{"formula": "NbMo4PtAl2", "sg": "Pm, monoclinic", "xc": "r²SCAN", "ΔHf [eV atom⁻¹]": -0.27}
{"formula": "Ru4Cu", "sg": "Immm, orthorhombic", "xc": "r²SCAN", "cell length a [angstrom]": 2.692, "unit-cell edge length b [angstrom]": 3.725, "c [angstrom]": 13.24, "density ρ [g cm⁻³]": 11.70, "nearest-neighbor distance averaged over all atoms [angstrom]": 2.593, "minimum first-shell distance around Ru [angstrom]": 2.580}
{"formula": "InS", "sg": "I4/mmm, tetragonal", "case": "at 1 GPa", "experiment": "InS (Pnnm) at ambient pressure: volume 23.29 Å³/atom (diffraction)", "xc": "GGA-PBEsol", "atomic volume [Å³ per atom]": 21.4}
{"formula": "BaSn7P10", "sg": "P1, triclinic", "xc": "r²SCAN", "remark": "doubtful", "harmonic mean of the directional hole effective masses [m_e]": 0.743}
{"formula": "InGaP2", "sg": "P3m1, trigonal", "case": "+0.75% biaxial strain in the (0001) plane", "experiment": "InGaP2 (alloy, F-43m): electron mass 0.092 m_e (film, optically detected cyclotron resonance)", "xc": "vdW-DF-cx", "me* [m_e]": 0.08}
{"formula": "Ba2Ta3O8", "sg": "C2/m", "xc": "optB88-vdW", "electronic DOS in a window of about ±0.4 eV centered on the Fermi energy [states/eV per atom]": 0.285}
{"formula": "Ca2MnSbO6", "sg": "C2/m, monoclinic", "xc": "vdW-DF-cx+U", "remark": "not the ground state", "maximum site-projected spin moment [Bohr magnetons]": 3.823}
{"formula": "Fe4CoNi3", "sg": "P4mm", "case": "+3% biaxial strain in the (100) plane, other dimensions held", "xc": "MEAM (force field)", "ΔE vs. the undeformed cell [meV/atom]": 24.77, "direction-averaged in-plane stress σip (positive for tension) [GPa]": 10.67}
{"formula": "MgB2O4", "sg": "I4/m", "xc": "HSE06", "atomic volume [Å³ per atom]": 9.7}
{"formula": "TaPd3", "sg": "Pmmn, orthorhombic", "experiment": "TaPd3 (I4/mmm): volume 15.01 Å³/atom (diffraction)", "xc": "r²SCAN", "atomic volume [Å³ per atom]": 15.2}
{"formula": "Mn3Si", "sg": "Pm-3n, cubic", "xc": "r²SCAN", "remark": "doubtful; without LO-TO splitting", "highest optical phonon frequency at Γ [cm^-1]": 400}
{"formula": "URhAl", "sg": "P-62m, hexagonal", "case": "+2.25% uniaxial strain along [0001], other dimensions held", "xc": "GGA-PBEsol", "nearest-neighbor distance averaged over all atoms [angstrom]": 2.709, "minimum first-shell distance around Al [angstrom]": 2.628, "longest Al–X distance (X = first-shell neighbor) [angstrom]": 3.263}
{"formula": "Pb2Cd2SSe3", "sg": "Cm, monoclinic", "case": "at 4.5 GPa", "xc": "HSE06", "cell length a [angstrom]": 13.46, "unit-cell edge length b [angstrom]": 4.071, "c [angstrom]": 7.054, "density ρ [g cm⁻³]": 7.929, "nearest-neighbor distance averaged over all atoms [angstrom]": 2.806, "minimum first-shell distance around S [angstrom]": 2.727}
{"formula": "USbBi", "sg": "P4/nmm", "xc": "HISS", "calculated bandgap energy [eV]": 0.00}
{"formula": "C18H10Cl2", "sg": "P-1", "case": "at 4 GPa", "experiment": "C18H10Cl2 (P-1) at ambient pressure: volume 10.80 Å³/atom (293 K, diffraction)", "xc": "r2SCAN+D3(BJ)", "atomic volume [Å³ per atom]": 8.7}
{"formula": "C8H18N2Te4", "sg": "C2/m, monoclinic", "case": "-0.75% biaxial strain in the (100) plane", "xc": "rVV10", "me* [m_e]": 1.23}
{"formula": "Ba2CaAu", "sg": "Pmmn, orthorhombic", "case": "-0.8% biaxial strain in the (100) plane", "xc": "r²SCAN", "atomic volume [Å³ per atom]": 44.4}
{"formula": "Cu2ZnGeS2Se2", "sg": "C2, monoclinic", "experiment": "Cu2ZnGeS2Se2 (alloy, I-4): band gap 1.69 eV (film, external quantum efficiency edge)", "xc": "HSE06", "calculated bandgap energy [eV]": 1.33}
{"formula": "Zn2HfZrN4", "sg": "P2/m, monoclinic", "xc": "PET-MAD-S 1.6 (machine-learned potential)", "ΔHf [eV atom⁻¹]": -1.11}
{"formula": "Ba3HfZr2P6", "sg": "C2/m, monoclinic", "xc": "HSE06", "electronic DOS in a window of about ±0.4 eV centered on the Fermi energy [states/eV per atom]": 0.104}
{"formula": "TaRh2", "sg": "Cmcm, orthorhombic", "xc": "GGA-PBEsol", "ΔHf [eV atom⁻¹]": -0.54}
{"formula": "ReRuFeAl", "sg": "F-43m, cubic", "case": "on the lattice of MnRuFeAl", "xc": "MACE-MPA-0 (machine-learned potential)", "elastic stiffness c11 [GPa]": 306.1, "elastic stiffness c12 [GPa]": 312.6, "elastic stiffness c44 [GPa]": 127.4}
{"formula": "WPd9Au2", "sg": "I4/mmm, tetragonal", "xc": "MACE-MPA-0 (machine-learned potential)", "lowest zone-centre optic mode frequency (negative when imaginary) [cm^-1]": 52.37}
{"formula": "Mn2Co4GeSb", "sg": "P4/mmm, tetragonal", "xc": "WC", "electronic DOS in a window of about ±0.2 eV centered on the Fermi energy [states/eV per atom]": 0.331, "degree of spin polarisation around EF [%]": 54.47, "maximum site-projected spin moment [Bohr magnetons]": 3.237}